{"formula": "ScVPSb", "sg": "P6_3mc", "case": "+3.38% shear deformation between [0001] and [11-20]", "xc": "revPBE", "calculated band gap [eV]": 0.00}
{"formula": "WMo3Se6Te2", "sg": "P3m1", "case": "-2% axial strain in the [1-100] direction", "xc": "rev-vdW-DF2", "mean strain normal to the load axis [%]": 0.416}
{"formula": "WMoSi4", "sg": "Cmme", "xc": "LAK", "near-Fermi-level density of states (DOS, window half-width ≈ 0.4 eV) [states/eV per atom]": 0.080}
{"formula": "MgHgSe2", "sg": "R3m", "case": "+1% biaxial strain in the (10-10) plane", "xc": "PET-OMat-S (machine-learned potential)", "E_strained − E_unstrained [meV atom⁻¹]": 1.140, "⟨σ_∥⟩ (tension positive) [GPa]": 0.627}
{"formula": "VW3MoC4N", "sg": "Cm", "case": "+0.75% axial strain in the [100] direction", "xc": "r²SCAN", "near-Fermi-level density of states (DOS, window half-width ≈ 0.2 eV) [states/eV per atom]": 0.147, "E_strained − E_unstrained [meV atom⁻¹]": 1.346, "uniaxial stress (tension positive) [GPa]": 5.881}
{"formula": "SrYIr4C4", "sg": "F222", "xc": "LDA", "calculated band gap [eV]": 0.00}
{"formula": "BiGaSb2Te6", "sg": "R3m", "xc": "rev-vdW-DF2", "near-Fermi-level density of states (DOS, window half-width ≈ 0.2 eV) [states/eV per atom]": 0.196}
{"formula": "LiLaV2O7", "sg": "I-4m2", "case": "+3% axial strain in the [110] direction", "xc": "GW (G0W0@PBE)", "calculated band gap [eV]": 1.65}
{"formula": "HfSSe", "sg": "P2/m", "case": "biaxially strained by +2.25% in the (100) plane", "xc": "PBE+D3(BJ)", "longest S–neighbour distance in the first coordination sphere [Å]": 2.567, "perpendicular strain ε_⊥ along the (100) normal [%]": -0.939}
{"formula": "TaCuAl10", "sg": "R-3", "case": "+1% axial strain in the [0001] direction", "xc": "EAM (force field)", "remark": "doubtful: it relaxed to a cell whose proportions differ from the given one's by over 8%", "E_strained − E_unstrained [meV atom⁻¹]": 0.435, "uniaxial stress (tension positive) [GPa]": 0.848}
{"formula": "InS", "sg": "R3m", "observed": "InS (orthorhombic, Pnnm): band gap = 1.9 eV", "xc": "LDA", "calculated band gap [eV]": 0.67}
{"formula": "NbW3O8", "sg": "Cmmm", "case": "+3% uniaxial strain along [001]", "xc": "PBEsol", "remark": "doubtful: the cells may differ in a second way, such as a distortion that only some of them made, so their differences needn't come from the stated change", "mean strain normal to the load axis [%]": -0.908}
{"formula": "Si3C5", "case": "sheet, both in-plane lattice constants changed by +0.8%", "xc": "PBE", "remark": "doubtful", "ionization potential [eV]": 4.88}
{"formula": "AgH4InO4", "sg": "P2/m", "xc": "LDA", "remark": "doubtful: it includes the strain energy of another functional's geometry", "ΔH_f [eV per atom]": -1.15}
{"formula": "WMo3N4", "sg": "P-3m1", "case": "biaxially strained by +3% in the (0001) plane", "xc": "PBE", "a [Å]": 2.941, "c-axis lattice parameter [Å]": 11.27, "volumetric mass density [g/cm^3]": 10.38, "mean nearest-neighbour distance [Å]": 2.191, "d_min(W–first shell) [Å]": 2.231, "longest W–neighbour distance in the first coordination sphere [Å]": 2.231}
{"formula": "HfZrTiN3", "sg": "Imm2", "xc": "r²SCAN", "near-Fermi-level density of states (DOS, window half-width ≈ 0.2 eV) [states/eV per atom]": 0.369}
{"formula": "Ge5Sn7", "sg": "P3m1", "xc": "r²SCAN", "remark": "without LO-TO splitting", "top zone-centre optical mode [cm⁻¹]": 264}
{"formula": "WSn2TaS8", "sg": "P3m1", "xc": "PBE+D3(BJ)", "ΔH_f [eV per atom]": -0.57}
{"formula": "La4BiSb3", "sg": "Pm-3m", "case": "-1.5% uniaxial strain along [001]", "xc": "r²SCAN", "E_strained − E_unstrained [meV atom⁻¹]": 3.373, "uniaxial stress (tension positive) [GPa]": -2.081}
{"formula": "Sn2S3Se", "sg": "Cm", "case": "under biaxial strain of +1.5% in the (100) plane, other dimensions fixed", "xc": "MACE-MPA-0+D3(BJ) (machine-learned potential)", "E_strained − E_unstrained [meV atom⁻¹]": 5.246, "⟨σ_∥⟩ (tension positive) [GPa]": 2.328}
{"formula": "vacancy-ordered double perovskite Cs2PbCl6", "sg": "Fm-3m", "xc": "PBE+D3(BJ)", "calculated E_g (direct) [eV]": 1.431}
{"formula": "HoMn6Sn4Ge2", "sg": "P6/mmm", "xc": "PBE", "average volume per atom [Å³/atom]": 16.5}
{"formula": "As2O3", "sg": "P-3m1", "observed": "As2O3 (P21/c): volume = 15.74 Å³/atom (diffraction)", "xc": "PW91", "average volume per atom [Å³/atom]": 12.2}
{"formula": "Ti3MoSi2C6", "sg": "C2", "case": "biaxially strained by +2% in the (001) plane", "xc": "r²SCAN", "average volume per atom [Å³/atom]": 12.3}
{"formula": "Si2GeO6", "sg": "C222", "case": "P = 10 GPa", "xc": "r²SCAN", "longest Si–neighbour distance in the first coordination sphere [Å]": 1.591, "relative volume variation [%]": -7.424}
{"formula": "In6GaP7", "sg": "R3m", "xc": "SevenNet-0 (machine-learned potential)", "B_0 [GPa]": 58}
{"formula": "NaLiSiH6", "sg": "F-43m", "xc": "r²SCAN", "ΔH_f [eV per atom]": -0.13}
{"formula": "YInGa6N8", "sg": "C2/m", "xc": "SevenNet-0 (machine-learned potential)", "lowest zone-centre optic mode frequency (negative when imaginary) [cm⁻¹]": -230.0}
{"formula": "Nb4S3Te5", "sg": "Pm", "xc": "r2SCAN+D3(BJ)", "near-Fermi-level density of states (DOS, window half-width ≈ 0.4 eV) [states/eV per atom]": 0.533}
{"formula": "CrCoBr4", "sg": "Cmmm", "case": "P = 6 GPa", "xc": "PBEsol", "longest Co–neighbour distance in the first coordination sphere [Å]": 2.448, "relative volume variation [%]": -9.421}
{"formula": "CuNi3", "sg": "Pm-3m", "case": "at 2 GPa", "xc": "PBEsol", "a [Å]": 3.475, "volumetric mass density [g/cm^3]": 9.482, "mean nearest-neighbour distance [Å]": 2.457, "d_min(Ni–first shell) [Å]": 2.457, "longest Ni–neighbour distance in the first coordination sphere [Å]": 2.457, "relative volume variation [%]": -0.920}
{"formula": "BN", "sg": "P63/mmc", "case": "started as NiAs type", "xc": "GFN1-xTB (tight binding)", "relative energy vs. the P-6m2 polymorph [meV atom⁻¹]": 1863}